Computed values

Q: What does HSE06 give for MgZn3Se2TeS in Cm?
A: The calculated energy gap is 2.22 eV.

Q: What does LAK give for Na4MgGe2Se6 in C2?
A: The calculated energy gap is 2.63 eV.
Experiment gives Na4MgGe2Se6 (C2) a band gap of 2.53 eV (UV-vis-NIR diffuse reflectance).

Q: What does HSE06 give for the (001) surface plane of Rb2CdO2 in Pbcn (film 6.3 angstroms in thickness)?
A: The calculated energy gap is 1.81 eV.

Task: estimate the r2SCAN+SOC result for the (001) surface plane of LaIr4B4 in P42/n (film 4.0 angstroms in thickness).
Answer: calculated energy gap 0.00 eV